K2NiF4-type distrontium ruthenate, ε<sub>biax</sub> = -2.4% in the (001) plane / revPBE / DOS within ~0.2 eV of E<sub>F</sub>: 0.428 states/eV per atom
ScYAl<sub>2</sub>O<sub>6</sub> (scandium yttrium aluminum oxide) (R3) / MACE-MPA-0 (machine-learned potential) (remark: without LO-TO splitting) / highest optical phonon frequency at Γ: 675 cm⁻¹
Sc-Ta-Cd compound Sc<sub>3</sub>Ta<sub>3</sub>Cd<sub>2</sub> (P-4m2), +2% (100) biaxial strain, out-of-plane dimension fixed / DFT (PBE) / DOS within ~0.2 eV of E<sub>F</sub>: 0.827 states/eV per atom / E<sub>strained</sub> − E<sub>unstrained</sub>: 10.13 meV/atom / mean biaxial stress (tension positive): 4.032 GPa
AuCuIn8 (C222), -4.5% biaxial strain in the (001) plane, other dimensions held / DFT (PBEsol) (remark: doubtful) / DOS within ~0.2 eV of E<sub>F</sub>: 0.350 states/eV per atom / E<sub>strained</sub> − E<sub>unstrained</sub>: 48.41 meV/atom
Ba2BiTaO6 (P4/mmm), on the lattice of Sr2BiTaO6 / DFT (PBE) / mean nearest-neighbor separation: 2.248 Å / ⟨d⟩ from the Ba site to its 12 NNs: 3.027 Å
ordered LiBr<sub>0.75</sub>Cl<sub>0.25</sub> (Pm-3m), [001], [110] shear strain component = +2.25% / DFT (PBE) / electron band mass: 0.38 m_0
rock-salt HgTe (Fm-3m) / r2SCAN+rVV10 / average volume per atom: 28 Å3/atom [observed: HgTe (F-43m): volume 33.50 Å³/atom (diffraction)]
LiCrNBr (P-6m2), at 4 GPa / PBE+D3(BJ) / net magnetic moment μ: 0.3 μ_B/atom
YGa2 (P6/mmm) / r2SCAN meta-GGA / calculated band gap: 0.0 eV [observed: band gap 0 eV (C32, a metal, no gap)]
CaPbHfTiO<sub>6</sub> (I-4) / DFT (PBE) / average volume per atom: 13 Å3/atom
Ba<sub>2</sub>ScTe<sub>3</sub>F (I4mm), at 3 GPa / r2SCAN meta-GGA / calculated lowest direct band-gap energy E<sub>dir</sub>: 0.967 eV
Co<sub>2</sub>NiSi<sub>6</sub> (cobalt nickel silicide) (Cmmm) / DFT (PBE) (remark: doubtful: it includes the strain energy of another functional's geometry) / formation energy from the elements: -0.4 eV per atom
Cu6ZnGe (P-6m2), -1% uniaxial strain along [0001] / DFT-LDA / calculated band gap: 0.0 eV
ordered In<sub>0.2</sub>Ga<sub>0.8</sub>N (R3m), ε<sub>biax</sub> = +1.5% in the (0001) plane / DFT (PBEsol) / calculated band gap: 0.6 eV [observed: In0.2Ga0.8N (alloy, P63mc): band gap 2.58 eV (film, 51 nm, band-edge photoluminescence peak)]
B2 cobalt aluminide, +2% axial strain in the [111] direction / r2SCAN meta-GGA / average volume per atom: 11 Å3/atom
YInAlN<sub>3</sub> (yttrium indium aluminum nitride) (I4mm) / PW91 / calculated lowest direct band-gap energy E<sub>dir</sub>: 0.874 eV